DFT results

## BaIn2O4 (P21/c)
HSEsol results
cell volume per atom: 14 Å³ per atom
measured: volume = 14.68 Å³/atom (diffraction)

## spinel zinc gallate (Fd-3m)
DFT-PBEsol results
cell volume per atom: 10 Å³ per atom

## La4Cu6MnS10 (P-1)
DFT-PBEsol results
cell volume per atom: 18 Å³ per atom
measured: volume = 19.36 Å³/atom (diffraction)

## rock-salt samarium monosulfide (Fm-3m), 4f electrons in the valence
DFT-r2SCAN results
cell volume per atom: 25 Å³ per atom
measured: volume = 23.15 Å³/atom (diffraction)

## Ba5In4Te4S7 (Imm2)
optB88-vdW results
cell volume per atom: 32 Å³ per atom
measured: volume = 31.43 Å³/atom (293 K, diffraction)

## AlTi4N3 MAX phase
vdW-DF-cx results
cell volume per atom: 11 Å³ per atom
measured: volume = 11.33 Å³/atom (diffraction)

## C40 chromium disilicide
PET-OMat (a learned potential that was trained on PBE), at its own relaxed structure and not DFT's results
cell volume per atom: 12 Å³ per atom
measured: volume = 12.02 Å³/atom (diffraction)

## monoclinic copper germanium sulfide
DFT-PBE results
cell volume per atom: 19 Å³ per atom

## sodium bromate (NaBrO3) (P2_13)
SCAN results
cell volume per atom: 15 Å³ per atom
measured: volume = 15.09 Å³/atom (diffraction)

## nickel orthotellurate (Ni3TeO6) (R3)
DFT-PBE results
cell volume per atom: 11 Å³ per atom
measured: volume = 10.37 Å³/atom (292 K, diffraction)

## Na2B8O13 (P21/c)
optB88-vdW results
cell volume per atom: 10 Å³ per atom
measured: volume = 10.47 Å³/atom (diffraction)

## CsCl-type PdAl
rVV10 results
cell volume per atom: 15 Å³ per atom